{"compound": "Sn3GeSSe2Te", "system": "two-dimensional crystal", "method": "r2SCAN", "remark": "doubtful", "CBM depth below vacuum [eV]": 3.3}
{"compound": "SbTaC2", "space_group": "R3m", "method": "r2SCAN+rVV10", "ΔHf [eV atom⁻¹]": 0.5}
{"compound": "YSc2In2N5", "space_group": "Imm2", "method": "PBE", "V/N [Å3/atom]": 13}
{"compound": "InAl3O6", "space_group": "R32", "system": "+2% biaxial (0001) strain at constant perpendicular cell length", "method": "PBE", "computed energy band gap [eV]": 3.3}
{"compound": "K3PCl6", "space_group": "Fm-3m", "method": "r2SCAN", "V/N [Å3/atom]": 30}
{"compound": "indium mononitride", "system": "ε_biax = +0.5% in the (11-20) plane", "method": "PBEsol", "εzz (z normal to the (11-20) plane) [%]": -0.456}
{"compound": "Pb3ZrTi2O9", "space_group": "Pmm2", "method": "r2SCAN", "remark": "doubtful", "hole conductivity effective mass (directional harmonic mean) [m_0]": 0.547}
{"compound": "Pb2TeSe", "space_group": "Pmc21", "method": "HSE06", "computed energy band gap [eV]": 0.8, "experiment": "PbSe0.5Te0.5 (alloy, Fm-3m): band gap = 0.3 eV (300 K, optical gap)"}
{"compound": "zirconium orthogermanate", "space_group": "Cmmm", "system": "at 3 GPa", "method": "PBE", "computed energy band gap [eV]": 1.5}
{"compound": "WPt3", "space_group": "I4/mmm", "system": "-2.25% biaxial strain in the (001) plane, other dimensions held", "method": "PW91", "computed energy band gap [eV]": 0.0}
{"compound": "lithium nitridoferrate(III)", "space_group": "Ibam", "system": "+1.8% [001]/[100] shear strain", "method": "rSCAN", "computed energy band gap [eV]": 0.0}
{"compound": "Sc4YN5", "space_group": "R-3m", "method": "PBEsol", "V/N [Å3/atom]": 12}